DFT results

[PBE] tetragonal Al5CuMoW (space group No. 123), Ni substitutional on Cu (Ni_Cu), 1 out of 4: lattice parameter a = 3.782 angstrom, c lattice constant = 8.247 angstrom, average nearest-neighbor distance at the 12-coordinate dopant site = 2.697 angstrom, change in average atomic volume = -0.278 %
[PBE+D3(BJ)] monoclinic S7SeSn4 (space group No. 6), N substitutional on S (N_S) (site 7 of 7), 1 out of 14: lattice parameter a = 6.360 angstrom, lattice parameter b = 3.666 angstrom, c lattice constant = 11.66 angstrom, average nearest-neighbor distance at the 3-coordinate dopant site = 2.224 angstrom, change in average atomic volume = -1.512 %
[PBE+D3(BJ)] CdI2-type magnesium bromide (space group No. 164), ε_biaxial = -0.5%, strain plane (0001): lattice parameter a = 3.795 angstrom, c lattice constant = 6.282 angstrom [expt.: unstrained MgBr2 (P-3m1): a = 3.81, c = 6.26 Å (powder X-ray diffraction)]
[r2SCAN] tetragonal Cu2Sb2Sr (space group No. 129): lattice parameter a = 4.566 angstrom, c lattice constant = 10.76 angstrom [expt.: a = 4.516, c = 10.901 Å (CaBe2Ge2-type tetragonal, 300 K, powder XRD)]